Calculated properties

Calculations on cubic Ag2O in Pn-3m (at 2 GPa) with DFT (LDA) yield a volume of 16 Å³/atom. In the lab, Ag2O (Pn-3m) at ambient pressure shows a volume of 17.50 Å³/atom (diffraction).
With SevenNet-l3i5 (machine-learned potential), we obtain for Sr2YNbO6 in P4/mmm, tetragonal a formation enthalpy of -2.9 eV per atom.
With DFT-PBEsol, we obtain for Sr2HfMnO6 in P4/mmm, tetragonal (under an applied pressure of 10 GPa) (remark: not the ground state) a volume of 12 Å³/atom.
With DFT (r2SCAN), we obtain for GeSi3C3Sn in Pm, monoclinic (uniaxial [001] strain of +0.75%) an a of 5.918 Å, a b-axis length of 3.360 Å, a c lattice constant of 11.33 Å, a crystallographic density Dx of 4.594 g/cm³, a mean nearest-neighbour distance of 1.985 Å and a smallest first-neighbour distance of silicon of 1.864 Å.
Calculations on TiWTe4 in P-6m2, hexagonal with DFT-PBE (remark: doubtful: the k-mesh, or the interpolation on it, may be too coarse) yield a N(E) within ~0.2 eV of EF of 0.312 states/eV per atom.
With DFT (LDA), we obtain for HfZr3Si4 in Pm, monoclinic a volume of 17 Å³/atom.
With r2SCAN+D3(BJ), we obtain for PtPdTe2S2 in Pm (-0.8% biaxial strain in the (001) plane) an a of 4.815 Å, a b-axis length of 3.784 Å, a c lattice constant of 6.960 Å, a crystallographic density Dx of 8.133 g/cm³, a mean nearest-neighbour distance of 2.499 Å and a smallest first-neighbour distance of sulfur of 2.430 Å.
Calculations on ScAlB2N4 in Pm with DFT-PBE yield a Sc-site bond length averaged over the 4 nearest neighbours of 2.114 Å.
With DFT-PBE, we obtain for 4H-ZnS (P63mc (form 1) before relaxation) an isotropic shear modulus μ (Hill approximation) of 33.02 GPa, an isotropic Young's modulus in the Voigt–Reuss–Hill (VRH) scheme of 85.69 GPa, an elastic modulus C11 of 117.5 GPa, an elastic modulus C12 of 52.93 GPa and an elastic modulus C13 of 39.76 GPa. Measurements on ZnS (phase not stated) find a shear modulus of 31 GPa (polycrystal, 298 K) and a Young's modulus of 74 GPa.
With SevenNet-l3i5 (machine-learned potential), we obtain for Ge2ZrTiO6 in Pmm2 a lowest zone-center optical phonon frequency (negative if imaginary) of -147.9 cm⁻¹.
Calculations on LiTaO3 in R-3c (+4.5% biaxial strain in the (0001) plane, other dimensions held) with DFT-PBEsol yield a calculated lowest direct band-gap energy E_dir of 3.003 eV. Measurements on unstrained LiTaO3 (R3c) find a smallest direct gap of 4.9 eV (298 K).
Calculations on ErBaPI2 in P-6m2 (at 6 GPa) with hybrid DFT (HSE06) yield a magnetization M of 0.6 μ_B/atom.